Computed values

cubic Sr₂AlBiO₆ (space group Fm-3m), on the lattice of Sr2AlTaO6 by PBE (remark: doubtful) -> total (electronic + ionic) dielectric constant 23.4
tetragonal Cd₄TeSe₂S (space group P-42m) by WC (remark: doubtful: it includes the strain energy of another functional's geometry) -> formation energy -0.50 eV/atom
trigonal GaYSb₂ (space group P3m1) by MACE-MPA-0 (machine-learned potential) -> formation energy -0.28 eV/atom
monoclinic Pt₅Te₄ (space group P2₁/c) by r²SCAN -> formation energy -0.35 eV/atom
cubic Mo₆NiRh (space group Pm-3), +1% biaxial strain in the (110) plane by PBE -> volume 15.2 Å³ per atom
TiO₂-B by LDA -> theoretical direct band gap 2.915 eV; vs experiment: TiO2 (anatase, I41/amd): smallest direct gap 3.5 eV
rhombohedral CuInI₄ (space group R-3m) by optB88-vdW -> DOS near E_F (about ±0.4 eV) 0.856 states/eV per atom
trigonal Al₃PAsSb (space group P3m1) by revPBE -> theoretical band gap 0.58 eV
hexagonal ZnSnN₂ (space group P-6m2), +2% uniaxial strain along [1-100] by PBEsol -> ΔE vs. the undeformed cell 2.103 meV/atom, uniaxial tensile stress (negative in compression) 2.647 GPa
trigonal Cd₃S₂Se (space group P3m1), -1.5% biaxial strain in the (0001) plane by PBE -> volume 26.6 Å³ per atom
Ga, 2D sheet by PBEsol (remark: doubtful) -> DOS near E_F (about ±0.4 eV) 0.375 states/eV per atom
SnGe2O6 (space group C2) by r²SCAN -> unit-cell parameter a 9.132 angstrom, b 4.943 angstrom, c lattice constant 5.858 angstrom, D_calc 4.520 g/cm³, avg. NN distance r_NN 1.768 angstrom, β (conventional cell) 90.11 degrees
TiSnSe₄, 2D sheet, -1% biaxial strain in its plane by rSCAN -> DOS near E_F (about ±0.2 eV) 0.173 states/eV per atom
orthorhombic Pb₂ZrTiO₆ (space group Pmm2), -1% biaxial strain in the (001) plane by r²SCAN -> unit-cell parameter a 3.991 angstrom, b 7.899 angstrom, c lattice constant 4.378 angstrom, D_calc 7.813 g/cm³, avg. NN distance r_NN 2.034 angstrom, shortest bond length from O to its first coordination sphere 1.760 angstrom
monoclinic Hf₅Nb₃ (space group Pm), at 20 GPa by PET-MAD-S 1.6 (machine-learned potential) -> volume 17.8 Å³ per atom
orthorhombic NbTi₃Si₂Ge₂ (space group Pmmm), at 7.5 GPa by PBE -> volume 15.0 Å³ per atom
Cd2HgF6 (space group P-3m1), -3% biaxial strain in the (0001) plane by LDA -> hole effective mass m_h* harmonically averaged over directions 2.803 m_e
FeOF (space group Pmn21) by PBEsol -> largest atomic spin magnetic moment 3.542 μB; vs experiment: FeOF (P42/mnm): ordered moment 4.8 μB (for Fe, 4.2 K)
MoW3S2Se6, sheet, -1.5% biaxial strain in its plane by PBE -> avg. NN distance r_NN 2.472 angstrom, geometric thickness (center to center of the outermost atoms) 3.444 angstrom, shortest bond length from Se to its first coordination sphere 2.531 angstrom, longest Se–neighbour distance in the first coordination sphere 2.549 angstrom
SrCaSn2O6 (space group I-42m) by r²SCAN (remark: doubtful) -> hole effective mass m_h* harmonically averaged over directions 1.612 m_e
monoclinic HfMo₄N₅ (space group C2/m) by r²SCAN -> DOS near E_F (about ±0.2 eV) 0.339 states/eV per atom
Sc2InN3 (space group C2/m), -0.75% uniaxial strain along [001] by LDA -> theoretical band gap 0.88 eV
cubic In₄As₃N (space group P-43m) by PBEsol -> D_calc 5.915 g/cm³, avg. NN distance r_NN 2.386 angstrom, unit-cell parameter a 5.808 angstrom, first-shell ⟨d⟩ at the In site 2.248 angstrom
MgZnO2 (space group P-4m2), -0.5% biaxial strain in the (001) plane by WC -> theoretical band gap 1.86 eV; vs experiment: MgZnO2 (alloy, P63mc): band gap 4.5 eV (film)
SnPtS₄, 2D sheet, +2% biaxial strain in its plane by PBE -> avg. NN distance r_NN 2.451 angstrom, geometric thickness (center to center of the outermost atoms) 2.746 angstrom, shortest bond length from S to its first coordination sphere 2.414 angstrom, longest S–neighbour distance in the first coordination sphere 2.614 angstrom
delta-WN (space group P-6m2), +1% uniaxial strain along [1-100] by PBE -> volume 10.4 Å³ per atom; vs experiment: unstrained WN (P-6m2): volume 10.23 Å³/atom (diffraction)
orthorhombic ordered Sn₀.₅Ge₀.₅O₂ (space group Cmmm), +2.4% uniaxial strain along [010], other dimensions held by r²SCAN -> ΔE vs. the undeformed cell 7.963 meV/atom, uniaxial tensile stress (negative in compression) 10.16 GPa
monoclinic GaAl₅P₃Sb₃ (space group Cm), +2% uniaxial strain along [010], other dimensions held by LDA -> avg. NN distance r_NN 2.442 angstrom, shortest bond length from P to its first coordination sphere 2.362 angstrom, longest P–neighbour distance in the first coordination sphere 2.484 angstrom
Ti3Nb3Al2C4 (space group P3m1) by r²SCAN -> volume 13.1 Å³ per atom
trigonal ordered In₀.₅Ga₀.₅Sb (space group P3m1) by PBEsol -> min. optical phonon freq. at Γ (imag. as negative) 30.60 cm^-1
trigonal VMoN₂ (space group P-3m1), +3% biaxial strain in the (0001) plane by WC -> DOS near E_F (about ±0.2 eV) 0.501 states/eV per atom, average v_F 4.534 10⁵ m/s, ΔE vs. the undeformed cell 33.92 meV/atom, average in-plane normal stress (+ tensile, − compressive) 19.08 GPa
6H-SiC (space group P63mc) by PBEsol -> unit-cell parameter a 3.078 angstrom, c lattice constant 15.10 angstrom, D_calc 3.223 g/cm³, avg. NN distance r_NN 1.885 angstrom, shortest Si–X distance (X any atom) 1.884 angstrom; vs experiment: a = 3.081, c = 15.079 Å (6H, 300 K), density 3.2 g/cm³ (α (6H))